We ran PET-OMat-S+D3(BJ) (machine-learned potential) on BiSbSe3 (Pnma, #62) (-3% uniaxial strain along [010]) and found that its volume per atom is 26.5 Å³ per atom.

When BaAl2SnO6 (I-42m, #121) is calculated with PBEsol, the volume per atom is 11.0 Å³ per atom.

When rock-salt TiC (Fm-3m, #225) is calculated with PBE, the volume per atom is 10.2 Å³ per atom. As measured, it has a volume of 10.13 Å³/atom (diffraction).

We ran rVV10 on BiSb (R3m) and found that its volume per atom is 35.5 Å³ per atom.

When WMoS4 (Pm) (-0.5% biaxial strain in the (001) plane) is calculated with PBE+D3(BJ), the volume per atom is 17.1 Å³ per atom.

We ran PET-OMAD-S (machine-learned potential) on W2MoN3 (Amm2, #38) and found that its volume per atom is 10.0 Å³ per atom.

We ran PBEsol on PbSi3CGe3 (Pmm2) and found that its volume per atom is 19.5 Å³ per atom.

We ran r²SCAN on Sn3C2Ge (P63mc, #186) (-2.25% biaxial strain in the (0001) plane) and found that its volume per atom is 19.1 Å³ per atom.